compound  symmetry  theory  result  measured
Ga3ZnGd2  Cm  DFT-r2SCAN  plasma frequency ω_p 2.98 eV; RMS Fermi velocity 5.55 ×10⁵ m/s; ρ_0λ product 31.5 ×10⁻¹⁶ Ω m²; minimum plasma frequency 2.70 eV; maximum Drude plasma frequency 3.43 eV; product of resistivity and electron mean free path along the most favourable axis 24.3 ×10⁻¹⁶ Ω m²  -
Cu2Pd3Fe  Cmmm  DFT-r2SCAN  plasma frequency ω_p 4.68 eV; RMS Fermi velocity 4.88 ×10⁵ m/s; ρ_0λ product 16.6 ×10⁻¹⁶ Ω m²; minimum plasma frequency 4.43 eV; maximum Drude plasma frequency 4.86 eV; product of resistivity and electron mean free path along the most favourable axis 14.7 ×10⁻¹⁶ Ω m²  -
FeY2Si4  Amm2  DFT-r2SCAN  plasma frequency ω_p 2.06 eV; RMS Fermi velocity 2.64 ×10⁵ m/s; ρ_0λ product 33.6 ×10⁻¹⁶ Ω m²; minimum plasma frequency 1.61 eV; maximum Drude plasma frequency 2.45 eV; product of resistivity and electron mean free path along the most favourable axis 24.1 ×10⁻¹⁶ Ω m²  -
NaHoPd6O8  Pm-3  DFT-r2SCAN  plasma frequency ω_p 1.05 eV; RMS Fermi velocity 1.81 ×10⁵ m/s; ρ_0λ product 90.1 ×10⁻¹⁶ Ω m²  -
MgYLa2  P4mm  DFT-r2SCAN  plasma frequency ω_p 2.81 eV; RMS Fermi velocity 3.44 ×10⁵ m/s; ρ_0λ product 23.0 ×10⁻¹⁶ Ω m²; minimum plasma frequency 1.47 eV; maximum Drude plasma frequency 3.29 eV; product of resistivity and electron mean free path along the most favourable axis 17.3 ×10⁻¹⁶ Ω m²  -
Fe8W3Nb  P3m1  DFT-r2SCAN  plasma frequency ω_p 2.63 eV; RMS Fermi velocity 2.53 ×10⁵ m/s; ρ_0λ product 19.1 ×10⁻¹⁶ Ω m²; minimum plasma frequency 2.40 eV; maximum Drude plasma frequency 2.74 eV; product of resistivity and electron mean free path along the most favourable axis 18.4 ×10⁻¹⁶ Ω m²  -
TaNi3Zn2  P4/mmm  DFT-r2SCAN  plasma frequency ω_p 5.22 eV; RMS Fermi velocity 5.06 ×10⁵ m/s; ρ_0λ product 10.0 ×10⁻¹⁶ Ω m²; minimum plasma frequency 5.03 eV; maximum Drude plasma frequency 5.31 eV; product of resistivity and electron mean free path along the most favourable axis 9.19 ×10⁻¹⁶ Ω m²  -
InAuNiZr  F-43m  DFT-r2SCAN  plasma frequency ω_p 4.82 eV; RMS Fermi velocity 5.84 ×10⁵ m/s; ρ_0λ product 12.8 ×10⁻¹⁶ Ω m²  -
CaFeRuAs2  I-4m2  DFT-r2SCAN  plasma frequency ω_p 1.73 eV; RMS Fermi velocity 2.92 ×10⁵ m/s; ρ_0λ product 51.2 ×10⁻¹⁶ Ω m²; minimum plasma frequency 1.54 eV; maximum Drude plasma frequency 1.81 eV; product of resistivity and electron mean free path along the most favourable axis 45.9 ×10⁻¹⁶ Ω m²  -
Ni7Co3  C2/m  DFT-r2SCAN  plasma frequency ω_p 6.51 eV; RMS Fermi velocity 4.44 ×10⁵ m/s; ρ_0λ product 7.23 ×10⁻¹⁶ Ω m²; minimum plasma frequency 6.26 eV; maximum Drude plasma frequency 6.78 eV; product of resistivity and electron mean free path along the most favourable axis 6.33 ×10⁻¹⁶ Ω m²  -
CuNi5Ti2  I4/mmm  DFT-r2SCAN  plasma frequency ω_p 2.69 eV; RMS Fermi velocity 1.59 ×10⁵ m/s; ρ_0λ product 13.3 ×10⁻¹⁶ Ω m²; minimum plasma frequency 2.64 eV; maximum Drude plasma frequency 2.72 eV; product of resistivity and electron mean free path along the most favourable axis 13.1 ×10⁻¹⁶ Ω m²  -
Au2MgBa5  I4/mcm  DFT-r2SCAN  plasma frequency ω_p 1.49 eV; RMS Fermi velocity 2.03 ×10⁵ m/s; ρ_0λ product 48.6 ×10⁻¹⁶ Ω m²; minimum plasma frequency 1.40 eV; maximum Drude plasma frequency 1.54 eV; product of resistivity and electron mean free path along the most favourable axis 46.7 ×10⁻¹⁶ Ω m²  -
ZnCuZr6  Pm-3  DFT-r2SCAN  plasma frequency ω_p 3.80 eV; RMS Fermi velocity 3.22 ×10⁵ m/s; ρ_0λ product 12.9 ×10⁻¹⁶ Ω m²; current spin polarization -1 %  -
PdTe2 (palladium ditelluride)  C2/m  r2SCAN+rVV10  plasma frequency ω_p 3.83 eV; RMS Fermi velocity 5.45 ×10⁵ m/s; ρ_0λ product 19.7 ×10⁻¹⁶ Ω m²; minimum plasma frequency 3.14 eV; maximum Drude plasma frequency 4.46 eV; product of resistivity and electron mean free path along the most favourable axis 15.2 ×10⁻¹⁶ Ω m²  PdTe2 (P-3m1): plasma energy 4.5 eV (in the basal plane, 10 K, infrared reflectivity)
PuCu2Cs2O6  C2/m  r2SCAN+U  plasma frequency ω_p 0.41 eV; RMS Fermi velocity 1.82 ×10⁵ m/s; ρ_0λ product 575 ×10⁻¹⁶ Ω m²; minimum plasma frequency 0.04 eV; maximum Drude plasma frequency 0.55 eV; product of resistivity and electron mean free path along the most favourable axis 339 ×10⁻¹⁶ Ω m²  -
AlMgCu2Te4  I-42m  r2SCAN+rVV10  plasma frequency ω_p 2.67 eV; RMS Fermi velocity 3.44 ×10⁵ m/s; ρ_0λ product 26.9 ×10⁻¹⁶ Ω m²; minimum plasma frequency 2.39 eV; maximum Drude plasma frequency 2.80 eV; product of resistivity and electron mean free path along the most favourable axis 25.0 ×10⁻¹⁶ Ω m²  -
Pu2CrCs2Se6  C2/m  r2SCAN+rVV10  plasma frequency ω_p 0.43 eV; RMS Fermi velocity 0.58 ×10⁵ m/s; ρ_0λ product 223 ×10⁻¹⁶ Ω m²; minimum plasma frequency 0.06 eV; maximum Drude plasma frequency 0.71 eV; product of resistivity and electron mean free path along the most favourable axis 89.9 ×10⁻¹⁶ Ω m²  -
PdHf3N  Cmcm  DFT-r2SCAN  plasma frequency ω_p 3.31 eV; RMS Fermi velocity 3.98 ×10⁵ m/s; ρ_0λ product 18.6 ×10⁻¹⁶ Ω m²; minimum plasma frequency 2.83 eV; maximum Drude plasma frequency 3.76 eV; product of resistivity and electron mean free path along the most favourable axis 15.4 ×10⁻¹⁶ Ω m²  -
Sc6Rh2Pd  Fmmm  DFT-r2SCAN  plasma frequency ω_p 3.53 eV; RMS Fermi velocity 4.23 ×10⁵ m/s; ρ_0λ product 18.6 ×10⁻¹⁶ Ω m²; minimum plasma frequency 2.73 eV; maximum Drude plasma frequency 3.93 eV; product of resistivity and electron mean free path along the most favourable axis 16.1 ×10⁻¹⁶ Ω m²  -
ZnRh2W  P4/mmm  DFT-r2SCAN  plasma frequency ω_p 6.49 eV; RMS Fermi velocity 6.75 ×10⁵ m/s; ρ_0λ product 8.14 ×10⁻¹⁶ Ω m²; minimum plasma frequency 6.18 eV; maximum Drude plasma frequency 6.64 eV; product of resistivity and electron mean free path along the most favourable axis 7.59 ×10⁻¹⁶ Ω m²  -
Y3CuSn2  Pnma  DFT-r2SCAN  plasma frequency ω_p 1.59 eV; RMS Fermi velocity 2.01 ×10⁵ m/s; ρ_0λ product 42.7 ×10⁻¹⁶ Ω m²; minimum plasma frequency 1.17 eV; maximum Drude plasma frequency 1.77 eV; product of resistivity and electron mean free path along the most favourable axis 33.0 ×10⁻¹⁶ Ω m²  -
Fe2CoAl  P4mm  DFT-r2SCAN  plasma frequency ω_p 3.01 eV; RMS Fermi velocity 2.43 ×10⁵ m/s; ρ_0λ product 19.1 ×10⁻¹⁶ Ω m²; minimum plasma frequency 0.93 eV; maximum Drude plasma frequency 3.63 eV; product of resistivity and electron mean free path along the most favourable axis 13.7 ×10⁻¹⁶ Ω m²  -
Pd2Ba3P3  Cmcm  r2SCAN+rVV10  plasma frequency ω_p 2.03 eV; RMS Fermi velocity 3.94 ×10⁵ m/s; ρ_0λ product 51.3 ×10⁻¹⁶ Ω m²; minimum plasma frequency 0.46 eV; maximum Drude plasma frequency 3.02 eV; product of resistivity and electron mean free path along the most favourable axis 24.2 ×10⁻¹⁶ Ω m²  -
Au2Mg4Ba  P42/mnm  DFT-r2SCAN  plasma frequency ω_p 4.11 eV; RMS Fermi velocity 5.90 ×10⁵ m/s; ρ_0λ product 19.2 ×10⁻¹⁶ Ω m²; minimum plasma frequency 3.51 eV; maximum Drude plasma frequency 5.09 eV; product of resistivity and electron mean free path along the most favourable axis 14.5 ×10⁻¹⁶ Ω m²  -
Sr2Au3Sb  Fmmm  DFT-r2SCAN  plasma frequency ω_p 3.19 eV; RMS Fermi velocity 5.45 ×10⁵ m/s; ρ_0λ product 32.1 ×10⁻¹⁶ Ω m²; minimum plasma frequency 0.89 eV; maximum Drude plasma frequency 3.93 eV; product of resistivity and electron mean free path along the most favourable axis 19.8 ×10⁻¹⁶ Ω m²  -
Ti3FrF9  C2/m  r2SCAN+U  plasma frequency ω_p 1.16 eV; RMS Fermi velocity 1.88 ×10⁵ m/s; ρ_0λ product 71.3 ×10⁻¹⁶ Ω m²; minimum plasma frequency 0.31 eV; maximum Drude plasma frequency 1.86 eV; product of resistivity and electron mean free path along the most favourable axis 29.4 ×10⁻¹⁶ Ω m²  -
Mn3P  I-4  DFT-r2SCAN  plasma frequency ω_p 1.21 eV; RMS Fermi velocity 1.13 ×10⁵ m/s; ρ_0λ product 41.7 ×10⁻¹⁶ Ω m²; minimum plasma frequency 1.09 eV; maximum Drude plasma frequency 1.27 eV; product of resistivity and electron mean free path along the most favourable axis 38.0 ×10⁻¹⁶ Ω m²  -
VHf5Sb2  I4/mcm  DFT-r2SCAN  plasma frequency ω_p 3.08 eV; RMS Fermi velocity 3.14 ×10⁵ m/s; ρ_0λ product 18.0 ×10⁻¹⁶ Ω m²; minimum plasma frequency 2.24 eV; maximum Drude plasma frequency 4.29 eV; product of resistivity and electron mean free path along the most favourable axis 10.1 ×10⁻¹⁶ Ω m²  -
SnGaCa4N2  Amm2  DFT-r2SCAN  plasma frequency ω_p 3.33 eV; RMS Fermi velocity 6.40 ×10⁵ m/s; ρ_0λ product 32.1 ×10⁻¹⁶ Ω m²; minimum plasma frequency 0.34 eV; maximum Drude plasma frequency 5.25 eV; product of resistivity and electron mean free path along the most favourable axis 14.1 ×10⁻¹⁶ Ω m²  -
SnZn2Ba2  Cmmm  DFT-r2SCAN  plasma frequency ω_p 3.66 eV; RMS Fermi velocity 5.67 ×10⁵ m/s; ρ_0λ product 22.2 ×10⁻¹⁶ Ω m²; minimum plasma frequency 2.60 eV; maximum Drude plasma frequency 4.84 eV; product of resistivity and electron mean free path along the most favourable axis 13.1 ×10⁻¹⁶ Ω m²  -
Ni2LaBaP2  P-3m1  DFT-r2SCAN  plasma frequency ω_p 3.52 eV; RMS Fermi velocity 5.33 ×10⁵ m/s; ρ_0λ product 21.6 ×10⁻¹⁶ Ω m²; minimum plasma frequency 1.30 eV; maximum Drude plasma frequency 4.21 eV; product of resistivity and electron mean free path along the most favourable axis 15.1 ×10⁻¹⁶ Ω m²  -
Y4Pt3Au  Pmm2  DFT-r2SCAN  plasma frequency ω_p 4.46 eV; RMS Fermi velocity 5.10 ×10⁵ m/s; ρ_0λ product 13.9 ×10⁻¹⁶ Ω m²; minimum plasma frequency 3.20 eV; maximum Drude plasma frequency 5.28 eV; product of resistivity and electron mean free path along the most favourable axis 10.2 ×10⁻¹⁶ Ω m²  -